PBEsol run on SrSc2S4 (I422), same cell size and shape as SrAl2S4 finished: effective mass of electrons = 0.85 m_e
PBEsol run on Ge2HgS2Te (P-3m1) finished: N(E) within ~0.2 eV of E_F = 0.205 states/eV per atom
TM run on WSe2 (tungsten(IV) selenide) (P-6m2), (0001) biaxial strain, ε = -3% finished: harmonic average of the effective mass of holes over crystal directions = 0.637 m_e [observed: WSe2 (1H monolayer, P63/mmc): hole mass 0.4 m_e (monolayer, doped, scanning SET compressibility)]
LDA run on C8H4P2 (P2_1/c) (remark: doubtful) finished: effective mass of electrons = 1.43 m_e